Computed values

When Cd<sub>2</sub>SeTe in #156 ((11-20) biaxial strain, ε = +1%) is calculated with PET-OMAD-S (machine-learned potential), the volume is 31 Å³ per atom.
We ran PBEsol on Os<sub>3</sub>Si in #225 and found that its volume is 14 Å³ per atom.
When Rb<sub>2</sub>CoF<sub>4</sub> in #139 (uniaxial [110] strain of -2%) is calculated with PET-OMat-S (machine-learned potential), the volume is 17 Å³ per atom.
In experiments on TiAg (P4/mmm), the volume is 17.17 Å³/atom (diffraction). When gamma-CuTi-type TiAg is calculated with PBEsol, the volume is 17 Å³ per atom.
When Sc<sub>2</sub>Fe<sub>4</sub>SiGeC<sub>2</sub> in #38 is calculated with PET-OMat-S (machine-learned potential), the volume is 12 Å³ per atom.
Experimentally, VN (Fm-3m) at ambient pressure has a volume of 8.79 Å³/atom (diffraction). We ran rSCAN on rock-salt vanadium(III) nitride (at 8 GPa) and found that its volume is 8 Å³ per atom.
We ran PBEsol on Fe<sub>3</sub>In<sub>2</sub>B<sub>2</sub> in #65 (alternating spin-up and spin-down (100) planes) and found that its volume is 12 Å³ per atom.
When Mn<sub>3</sub>HgS<sub>2</sub>Se<sub>2</sub> in #160 is calculated with r2SCAN, the volume is 25 Å³ per atom.
We ran PBEsol on Zr<sub>8</sub>In<sub>4</sub>Zn<sub>3</sub>Ga in #139 and found that its volume is 20 Å³ per atom.
When Ti<sub>2</sub>CuAl<sub>3</sub> in #194 is calculated with HSE06 (remark: doubtful), the volume is 15 Å³ per atom.
When Co<sub>2</sub>AlSi<sub>2</sub> in #164 ((0001) biaxial strain, ε = -1%) is calculated with MACE-MPA-0 (machine-learned potential), the volume is 12 Å³ per atom.
When SiCl<sub>4</sub> (silicon(IV) chloride) in #217 is calculated with rev-vdW-DF2, the volume is 32 Å³ per atom.
When LiNGeO in #148 is calculated with r2SCAN, the volume is 13 Å³ per atom.
We ran r2SCAN on SnGe<sub>3</sub>Pb<sub>10</sub> in #160 and found that its volume is 37 Å³ per atom.
We ran r2SCAN+rVV10 on HfMoZr4N6 in Pm (-1.2% uniaxial strain along [001]) and found that its volume is 12 Å³ per atom.
We ran MACE-MPA-0+D3(BJ) (machine-learned potential) on CH<sub>5</sub>NO<sub>2</sub> in #7 and found that its volume is 9 Å³ per atom.
We ran HSE06 on Ta<sub>4</sub>VMn<sub>5</sub> in #123 ((001) biaxial strain, ε = -1%) and found that its volume is 13 Å³ per atom.
We ran PBEsol on changchengite (IrBiS) (uniaxial [001] strain of -2.4%) and found that its volume is 19 Å³ per atom.
We ran PBEsol on TeSe<sub>3</sub>O in #1 (at 4 GPa) and found that its volume is 21 Å³ per atom.
When TiCo<sub>5</sub> in #8 is calculated with MACE-MPA-0 (machine-learned potential), the volume is 12 Å³ per atom.
Experiment gives unstrained Bi2Te3 (R-3m) a volume of 33.87 Å³/atom (diffraction). We ran GFN1-xTB (tight binding) on Bi<sub>2</sub>Te<sub>3</sub> (dibismuth tritelluride) in #164 ((0001) biaxial strain, ε = +2%) and found that its volume is 31 Å³ per atom.
When Mn<sub>2</sub>FeCo in #38 is calculated with r2SCAN, the volume is 10 Å³ per atom.
We ran r2SCAN on Ba2PtCu in Amm2 and found that its volume is 31 Å³ per atom.
We ran SevenNet-l3i5 (machine-learned potential) on RuNb<sub>3</sub>CrN<sub>5</sub> in #44 and found that its volume is 11 Å³ per atom.